Calculated properties

[PBE] Ti₄C₃ (#166), using the Al₄C₃ cell parameters: computed band gap = 0.00 eV
[LDA+U] NiLiO₂ (#123): computed band gap = 0.00 eV; vs measured: NiLiO2 (R-3m): band gap 0.4 eV (powder)